In the lab, K2Ti4O9 (C2/m) shows a band gap of 3.54 eV (optical absorption edge). According to HSE06, potassium tetratitanate (K2Ti4O9) in C2/m, no. 12 has a calculated band gap of 4.8 eV.
As measured, ScGdS3 (Pnma) has a volume of 21.24 Å³/atom (diffraction). According to r2SCAN, ScGdS3 in Pnma, no. 62 has a volume of 22 Å³/atom.
At the r2SCAN level, BiPd4 in R-3m, no. 166 shows a bulk modulus of 150 GPa.
At the r2SCAN level, Ba4As2Se in I-42d, no. 122 shows an energy of formation of -1.7 eV/atom.
At the r2SCAN level, the ZnMg2 (2-1-11) surface in P-3, no. 147 shows a work function of 3.9 eV.
At the r2SCAN level, GaFe2 in P6_222, no. 180 shows a density of 8.01 g/cm³, an energy above competing phases of 38 meV/atom, a cohesive energy of 4.14 eV/atom and a states at Fermi level of 0.29 per eV per atom.
At the HSE06 level, Sn2HfO4 in P4_2/mbc, no. 135 shows a calculated band gap of 2.7 eV.
At the PBEsol level, Hf15Ge16 in Cm, no. 8 shows a volume of 18 Å³/atom.
According to r2SCAN, a hydrogen interstitial (H_i) in In3Pt3Ge4 in Im-3m, no. 229 has a binding energy of one added H atom of -0.74 eV, a volume that one added H atom takes up of 7.4 Å³ and a change of the cell's net moment with one H atom added of 0.00 μB.
According to r2SCAN, the CuK17C18O18N18 (001) surface in C2, no. 5 has a surface energy of 0.3 J/m2.
At the r2SCAN level, Sr5LaAlHf3Ge2O18 in C2 shows a volume of 12 Å³/atom.
According to r2SCAN, Co4Lu5Ge10 in P4/mbm, no. 127 has a bulk modulus of 119 GPa.
According to HSEsol, AlZn4Cd11PTe15 in Cm, no. 8 has an energy of formation of -0.5 eV/atom.
According to r2SCAN, GaMo2B2 in Cmmm, no. 65 has a volume of 11 Å³/atom.
According to r2SCAN+rVV10, the Zn3Mg9As4Te6 (10-11) surface in P3m1, no. 156 (remark: may be polar) has a surface energy of 0.7 J/m2.
According to HSE06, Ba4NaB3N6 in Im-3m, no. 229 has a calculated band gap of 3.2 eV.
According to r2SCAN, Pb2K2Si2O7 in P-3m1, no. 164 has a shear modulus of 29 GPa and a Young's modulus of 73 GPa.
When Cu2GeS3 (Cc) is measured, the band gap is 1.59 eV (exciton photoluminescence). At the HSE06 level, copper germanium sulfide (Cu2GeS3) in Cmc2_1, no. 36 shows a calculated band gap of 0.5 eV.
According to r2SCAN, MnCo2Pt3 in Cmmm has a volume of 14 Å³/atom.
According to a learned potential, on a structure that the potential relaxed and DFT didn't, Sc2La2BaSi2S in P4/mmm, no. 123 has a volume by a learned potential, on a structure that it relaxed and DFT didn't of 27.05 Å³ per atom, a formation energy by a learned potential, on a structure that it relaxed and DFT didn't of -1.052 eV per atom and an energy above rivals by a learned potential, on a structure that it relaxed and DFT didn't of 52 meV per atom.
At the r2SCANh level, PdHg6Ag12Ge5S24 in P1, no. 1 shows a calculated band gap of 0.5 eV.
According to r2SCAN, a hydrogen interstitial (H_i) in GaPt2Ge3 in Pn-3m, no. 224 has a binding energy of one added H atom of -1.09 eV, a volume that one added H atom takes up of 7.4 Å³ and a change of the cell's net moment with one H atom added of 0.00 μB.
At the r2SCAN level, Al6Cu7Rh in R3m, no. 160 shows a volume of 13 Å³/atom.
According to r2SCAN+rVV10, Zr2S in P63/mmc has a net moment of 0.0 μB/atom.
According to r2SCAN, the Hf2N2Po (100) surface in P2_1/m, no. 11 has a surface energy of 0.5 J/m2.
According to RPBE, the (001) surface of NiIrAs2Se2 in P21 (slab: large) has an adsorption energy of H by RPBE of -0.15 eV, an adsorption energy of S by RPBE of 0.27 eV and an adsorption energy of H less that of S by RPBE of -0.43 eV.
At the r2SCAN level, the Zr5U4C9 (110) surface in I4/mmm, no. 139 shows a surface energy of 1.4 J/m2.
At the r2SCAN level, MnFe2B in Pnma shows a largest atomic moment of 3.05 μB, a magnetisation of 2.20 T, a size of the spin polarisation at Fermi level of 27 % and a lead of parallel spins over the best other order of 121 meV per magnetic atom.
At the r2SCAN level, FeCrTa2C3 in Cm, no. 8 shows a density of 10.83 g/cm³, an energy above competing phases of 94 meV/atom, a cohesive energy of 7.00 eV/atom and a states at Fermi level of 0.33 per eV per atom.
At the r2SCAN level, Nb30CsC15O6 in Cm, no. 8 shows a volume of 15 Å³/atom.
At the r2SCAN+rVV10 level, PaY2KO6 in P-3m1, no. 164 shows a net moment of 0.0 μB/atom.
At the r2SCAN+rVV10 level, CuZr2Si2PSe in P4/nmm, no. 129 shows a volume of 17 Å³/atom.